DFT results

We ran DFT (r2SCAN) on a neutral Ti-site vacancy (V_Ti) (next to 6 N) in Ti3CN2 (No. 164) (24-atom cell, from the pure elements) and found that its defect formation enthalpy ΔHf is 4.07 eV.
We ran PET-OMat-S (machine-learned potential) on the (110) rutile MgF2 surface (9.8 Å film) and found that its surface energy is 0.65 J m-2.
We ran DFT (LDA) on a Pb substitutional on Al (Pb_Al) (site 1 of 3) in MoAl5 (No. 182) (1 in 30) and found that its density of electronic states g(E) within roughly 0.4 eV on either side of the Fermi level is 0.209 states/eV per atom.
When a Sb substitutional on As (Sb_As) in GaAs (1 in 16) is calculated with DFT-PBEsol, the a is 5.691 Å, the average of the 4 shortest interatomic distances from the doping site is 2.593 Å and the relative change in mean atomic volume is 1.509 %.
We ran PW91 on a sheet of WSSe (remark: doubtful) and found that its EA is 3.85 eV.
When the (111) Si surface (9.5 Å film, hydrogen-capped) is calculated with hybrid DFT (HSE06), the computed Eg (direct) is 2.530 eV. Experimentally, bulk Si (Fd-3m) has a smallest direct gap of 3.5 eV (single crystal, approximate).
When the (110) tetragonal AgGaS2 surface (6.0 Å film) is calculated with DFT-PBE, the EA is 4.21 eV.
When the (11-20) surface of GaBAsSb (R3m) (5.8 Å film) is calculated with DFT-PBEsol, the E_vac − EF is 4.98 eV.
We ran vdW-DF2 on the (10-10) surface of wurtzite GaN (P63mc) (8.3 Å film) (remark: doubtful: it includes the strain energy of another functional's geometry) and found that its surface energy is 1.67 J m-2.
We ran DFT (LDA) on the (110) surface of chalcopyrite MgSnAs2 (I-42d) (10.8 Å film) and found that its ionization potential (IP) is 5.29 eV.
We ran DFT-PBE on the (11-20) MgZnO2 surface (No. 166) (7.5 Å film) and found that its computed band gap Eg is 0.99 eV. As measured, MgZnO2 (alloy, P63mc) has a band gap of 4.5 eV (film).
We ran PBE+D3(BJ) on a Ta substitutional on Mo (Ta_Mo) (site 1 of 4) in Mo4S4Se3Te (No. 156) (1 in 12) (remark: doubtful) and found that its M_tot per cell is 0.432 μ_B and its highest spin moment of any atom is 0.075 μ_B.
When neutral H in an interstitial position (H_i) in Fe2Co3Ni3 (No. 115) (32-atom cell) is calculated with DFT (LDA) (remark: doubtful), the density of electronic states g(E) within roughly 0.4 eV on either side of the Fermi level is 0.968 states/eV per atom.
We ran DFT (r2SCAN) on the (11-20) α-CTa2 surface (6.2 Å film) (remark: doubtful: it includes the strain energy of another functional's geometry) and found that its surface energy is 3.79 J m-2.
When a sheet of 1T-HfSe2 (P-3m1) (2 layers) is calculated with DFT (LDA), the cleavage energy Ecl is 0.23 J m-2.
We ran DFT (LDA) on the (11-20) In3Al2P4As surface (No. 160) (6.1 Å film) and found that its surface energy is 0.85 J m-2.